Computed values

When Ag<sub>2</sub>SSnTe<sub>3</sub>Zn in Cm, monoclinic is calculated with PBE0, the calculated band gap E<sub>g</sub> is 1.06 eV.

We ran DFT-PBEsol on Al2PSb in I-42d and found that its reciprocal of the direction-averaged inverse hole effective mass is 0.298 m_e.

When Hf<sub>2</sub>O<sub>9</sub>Pb<sub>3</sub>Ta in P-3m1, trigonal is calculated with vdW-DF, the near-Fermi-level density of states (DOS, window half-width ≈ 0.4 eV) is 0.319 states/eV per atom.

When Hf2SnGeO8 in I-4m2 is calculated with DFT-PBEsol (remark: doubtful), the reciprocal of the direction-averaged inverse hole effective mass is 1.600 m_e.

We ran PET-MAD-S 1.6+D3(BJ) (machine-learned potential) on ordered AgAl<sub>0.5</sub>Ga<sub>0.5</sub>Se<sub>2</sub> in I-4, tetragonal and found that its formation enthalpy is -0.62 eV atom⁻¹.

We ran hybrid DFT (HSE06) on 2H-YCuO2 in P63/mmc (-1.5% biaxial strain in the (0001) plane) and found that its calculated band gap E<sub>g</sub> is 4.03 eV. Measurements on unstrained YCuO2 (phase not stated) find an optical gap of 3.5 eV.

When BOSbV in P4/nmm, tetragonal (at the lattice parameters of VBAsO) is calculated with DFT (r2SCAN), the near-Fermi-level density of states (DOS, window half-width ≈ 0.2 eV) is 0.476 states/eV per atom, the spin polarization P close to the Fermi level is 42.62 % and the highest spin magnetic moment among all atomic sites is 2.227 μ_B.

When CaPbSnSrTe<sub>4</sub> in P2/m, monoclinic is calculated with DFT (r2SCAN), the effective mass of electrons is 0.22 m_e.

We ran WC on F<sub>6</sub>InVZn in P312, trigonal (in the ferromagnetic phase) and found that its highest spin magnetic moment among all atomic sites is 1.825 μ_B.

We ran PET-OMat-S+D3(BJ) (machine-learned potential) on LaSc6InN8 in C2/m (remark: without LO-TO splitting) and found that its highest-frequency Γ mode without LO–TO splitting is 624 1/cm.

We ran r2SCAN+rVV10 on bismuthinite (Bi<sub>2</sub>S<sub>3</sub>) and found that its effective mass of electrons is 0.48 m_e. In the lab, it shows an electron mass of 0.76 m_e (polycrystal, 3.4e+19 carriers per cm³, 295 K).

We ran DFT (r2SCAN) on Hf2Ta7C6 in P1 and found that its ρ is 14.34 g/cc, its nearest-neighbor distance averaged over all atoms is 2.190 angstrom, its cell length a is 5.483 angstrom, its lattice parameter b is 5.484 angstrom, its unit-cell edge length c is 7.757 angstrom and its average distance from the Ta site to its first coordination shell is 2.214 angstrom.

When cubic Ag<sub>3</sub>O<sub>4</sub>P (+2.25% (001) biaxial strain) is calculated with BEEF-vdW, the lowest photon energy hν with α ≥ 10 μm⁻¹ is 3.482 eV, the reflectance at 589 nm is 13.77 %, the real refractive index (589 nm) is 2.164, the optical extinction coefficient at a wavelength of 589 nm is 0.161, the real refractive index (193 nm) is 1.584 and the optical extinction coefficient at a wavelength of 193 nm is 1.015. As measured, unstrained Ag3O4P (P-43n) has a refractive index of 1.975 (powder, at 589 nm, grain immersion in index oils).

When C<sub>2</sub>N<sub>3</sub>Ti<sub>4</sub>W in R3m, rhombohedral is calculated with DFT-PBEsol, the near-Fermi-level density of states (DOS, window half-width ≈ 0.2 eV) is 0.406 states/eV per atom.

When ordered LuTa<sub>0.5</sub>Nb<sub>0.5</sub>O<sub>4</sub> in P2, monoclinic is calculated with SevenNet-0 (machine-learned potential) (remark: doubtful: it relaxed to a cell whose proportions differ from the given one's by over 8%), the VRH shear modulus G is 50.61 GPa, the modulus of elasticity (Hill average) is 132.5 GPa, the ν<sub>H</sub> is 0.309, the polycrystalline longitudinal elastic wave velocity v<sub>l</sub> is 4.716 km/s, the transverse sound velocity v<sub>t</sub> of the polycrystalline aggregate is 2.479 km/s and the elastic Debye temperature θ<sub>D</sub> is 354.4 K.

When higher manganese silicide Mn<sub>4</sub>Si<sub>7</sub> (+1.6% uniaxial strain parallel to [001]) is calculated with DFT-PBEsol, the calculated lowest direct bandgap is 0.791 eV. Experiment gives Mn4Si7 (P-4c2) a smallest direct gap of 0.9 eV (film, optical absorption).

When Ta2MnRu in P4/mmm is calculated with PET-OMat-S (machine-learned potential), the atomic volume is 15.1 Å³/atom.

We ran hybrid DFT (HSE06) on GaS<sub>4</sub>Sb<sub>3</sub>Te<sub>2</sub> in Cm, monoclinic and found that its calculated band gap E<sub>g</sub> is 0.00 eV.

We ran r2SCAN+D3(BJ) on C<sub>4</sub>H<sub>12</sub>F<sub>4</sub>O<sub>2</sub>S<sub>2</sub>Sn<sub>2</sub> in P-1, triclinic (external pressure of 6 GPa) and found that its atomic volume is 9.1 Å³/atom. When C4H12F4O2S2Sn2 (P-1) at ambient pressure is measured, the volume is 11.90 Å³/atom (100 K, diffraction).

We ran DFT (r2SCAN) on AlB2-type B<sub>2</sub>Mn (strained +3.38% in shear between [1-100] and [0001]) and found that its nearest-neighbor distance averaged over all atoms is 1.911 angstrom, its minimum first-shell distance around Mn is 2.262 angstrom and its maximum distance from Mn to its first-shell neighbors is 2.339 angstrom.

We ran r2SCAN0 on BaCs<sub>2</sub>IrO<sub>4</sub> in I-4m2, tetragonal (remark: not the ground state) and found that its highest spin magnetic moment among all atomic sites is 1.790 μ_B.

We ran MACE-MPA-0 (machine-learned potential) on BeHg<sub>3</sub>S<sub>2</sub>Te<sub>2</sub> in R3m, rhombohedral (at the lattice parameters of BeCd<sub>3</sub>S<sub>2</sub>Te<sub>2</sub>) and found that its elastic tensor component C<sub>44</sub> is 8.86 GPa, its ν<sub>H</sub> is 0.380, its polycrystalline longitudinal elastic wave velocity v<sub>l</sub> is 3.094 km/s, its transverse sound velocity v<sub>t</sub> of the polycrystalline aggregate is 1.363 km/s and its elastic Debye temperature θ<sub>D</sub> is 151.3 K.

We ran PET-OMat-S (machine-learned potential) on ordered La<sub>2</sub>Fe<sub>2</sub>Al<sub>0.5</sub>Ga<sub>0.5</sub> in C2, monoclinic and found that its VRH shear modulus G is 18.63 GPa, its modulus of elasticity (Hill average) is 49.09 GPa, its ν<sub>H</sub> is 0.318, its polycrystalline longitudinal elastic wave velocity v<sub>l</sub> is 3.180 km/s, its transverse sound velocity v<sub>t</sub> of the polycrystalline aggregate is 1.643 km/s and its elastic Debye temperature θ<sub>D</sub> is 198.3 K.

When AlNbNi<sub>4</sub> in F-43m, cubic is calculated with PET-OMat-S (machine-learned potential), the min. optical phonon freq. at Γ (imag. as negative) is -38.12 1/cm.